According to BEEF-vdW, HfPdAu (I4mm, #107) (fixed HfPdCu cell) has a density of states within about 0.2 eV of the Fermi energy of 0.355 states/eV per atom and a mean Fermi velocity ⟨v_F⟩ of 5.705 10⁵ m/s.
According to GGA-PBEsol, Nb₆MnIn (Pm3̄, #200) has an average volume per atom of 17 Å3/atom.
According to PET-OMat-S (machine-learned potential), Mg3CdHf4Ni6 (Pm) (remark: without LO-TO splitting) has a highest Γ-point phonon frequency of 307 cm-1.
According to EAM (force field), TaNiAgAl (F-43m) has a C11 of 88.36 GPa, a C12 of 102.8 GPa and a C44 of 45.11 GPa.
According to GGA-PBEsol, delafossite LaCuO₂ ((112̄0) plane strained biaxially by +3%, remaining dimensions unchanged) has an effective mass of electrons of 0.84 m_e.
At the r²SCAN level, SrLaGaO₄ (I4mm, #107) shows a crystal density of 6.423 g cm⁻³, an avg. NN distance r_NN of 2.114 angstrom, a length of lattice vector a of 3.849 angstrom, a unit-cell parameter c of 12.57 angstrom and a mean distance d_avg of the 6 nearest atoms from the Ga site of 1.984 angstrom. As measured, SrLaGaO4 (K2NiF4 type, I4/mmm) has a density of 6.388 g/cm³.
At the EAM (force field) level, ZrPt₅Ag₂ (I4/mmm, #139) shows a shear modulus (VRH average) of 28.51 GPa, an E_Hill of 80.66 GPa, a C11 of 184.4 GPa, a C12 of 150.4 GPa, a C13 of 145.5 GPa and a C33 of 169.9 GPa.
According to LMBJ, TlAsP₂S₆ (P2₁, #4) (remark: doubtful) has a hole eff. mass (directional harmonic avg.) of 1.462 m_e.
According to PET-OMAD-S (machine-learned potential), CuBS₂ (I4̄2d, #122) (biaxially strained by -0.8% in the (100) plane) has an average volume per atom of 14 Å3/atom.
According to HSE, ordered LaCuAl₀.₅In₀.₅Ga₂ (Pmm2, #25) (biaxially strained by -0.75% in the (100) plane) has a density of states within about 0.2 eV of the Fermi energy of 0.226 states/eV per atom, an energy relative to the unstrained structure of 1.331 meV atom⁻¹ and a ⟨σ_∥⟩ (tension positive) of -1.312 GPa.
According to GGA-PBEsol, V₅MnSi₂ (P4̄m2, #115) (+1.5% strain applied along the [001] axis) has an average volume per atom of 12 Å3/atom.
At the OFR2 level, ZrMnPd₆ (P4/mmm, #123) (fixed TaMnPd₆ cell) shows a total magnetic moment per atom of 0.5 μB/atom.
At the HSE06+D3 level, CHN₅O₃ (Cc, #9) (-0.8% strain applied along the [001] axis) shows a maximum first-shell bond length around oxygen of 1.218 angstrom.
At the sX-LDA level, NiPtO3 (R-3) shows a computed electronic band gap of 3.6 eV.
According to DFT-LDA, Cu₂AuGaSe₄ (I4̄2m, #121) (remark: doubtful: the average over energy may be far from the value at the Fermi level itself, and can even change the other way) has a density of states within about 0.2 eV of the Fermi energy of 0.619 states/eV per atom.
According to HSE06+D3(BJ), HfZrMoS6 (P-31c) has a computed electronic band gap of 0.0 eV.
According to SevenNet-0 (machine-learned potential), NaGdRuH₆ (F4̄3m, #216) has a shear modulus (VRH average) of 28.52 GPa, an E_Hill of 75.06 GPa, a C11 of 100.2 GPa, a C12 of 51.90 GPa, a C44 of 31.86 GPa and a VRH Poisson's ratio of 0.316.
At the DSH level, ordered Sc₀.₅Ga₀.₂₅Al₀.₂₅N (I4̄, #82) (+3% strain applied along the [110] axis) shows a computed min. direct gap of 4.863 eV.
At the r²SCAN level, Ag2Zn2AlGaTe6 (P1) shows a bulk modulus of 47 GPa.
According to DFT-LDA, NpRh2Ge2 (I4/mmm) has a density of states within about 0.2 eV of the Fermi energy of 2.232 states/eV per atom, a spin polarisation in the vicinity of the Fermi level of 78.29 % and a highest spin moment of any atom of 3.505 μB.
According to r2SCAN+rVV10, Ti₄SnS₆Se₄ (P3m1, #156) (under an applied pressure of 0.5 GPa) has a density of states within about 0.4 eV of the Fermi energy of 0.229 states/eV per atom.
At the HSE level, VMnAl₂ (P4/mmm, #123) (remark: doubtful) shows a shear modulus (VRH average) of 74.81 GPa, an E_Hill of 183.3 GPa, a C11 of 247.4 GPa, a C12 of 40.30 GPa, a C13 of 54.13 GPa and a C33 of 208.3 GPa.
At the PBEsol+DMFT level, CrTe₃Se₈ (P3̄m1, #164) shows a maximum long-time d-shell magnetic moment in the paramagnetic phase of 2.920 μB and a maximum equal-time d-shell moment of 3.229 μB.
At the SevenNet-0 (machine-learned potential) level, W₂CoCuAl₄ (R3̄m, #166) (remark: without LO-TO splitting) shows a highest Γ-point phonon frequency of 304 cm-1.
At the DFT-LDA level, ordered Hg₀.₂₅Zn₀.₇₅S₀.₈₇₅Se₀.₁₂₅ (P3m1, #156) shows a computed electronic band gap of 0.6 eV.
At the MACE-MPA-0 (machine-learned potential) level, Sc₂CoAl (P4/mmm, #123) shows a min. optical phonon freq. at Γ (imag. as negative) of 142.5 cm-1.
According to r2SCAN+D3(BJ), C₄H₆Cl₁₀Ge₄ (P1̄, #2) (+0.5% strain applied along the [010] axis) has a computed electronic band gap of 4.4 eV.
At the GGA-PBEsol level, Cs₂Rb₂KCuSb₂ (R3̄m, #166) shows a min. optical phonon freq. at Γ (imag. as negative) of 34.33 cm-1.
According to r2SCAN+D3(BJ), Hf₃Te₂ (I4/mmm, #139) (+1.5% strain applied along the [100] axis) has a unit-cell parameter c of 18.15 angstrom, a crystal density of 10.61 g cm⁻³, an avg. NN distance r_NN of 2.937 angstrom, a shortest Te–neighbor distance in the first coordination shell of 2.918 angstrom, a maximum first-shell bond length around tellurium of 3.015 angstrom and a strain averaged over the two transverse directions of -0.494 %. Experiment gives unstrained Hf3Te2 (I4/mmm) a = 3.684, c = 17.901 Å (cell quoted from ICSD entry 75936).
At the rVV10 level, CO₂ (P4₂/mnm, #136) (under an applied pressure of 2 GPa) shows an average volume per atom of 12 Å3/atom. In the lab, CO2 (Pa-3) at ambient pressure shows a volume of 14.82 Å³/atom (150 K, diffraction).
At the MACE-MPA-0 (machine-learned potential) level, Co₃Pd₂ (P4/mmm, #123) shows a bulk modulus of 177 GPa.
According to EAM (force field), AgCu (P2₁/m, #11) has a bulk modulus of 128 GPa.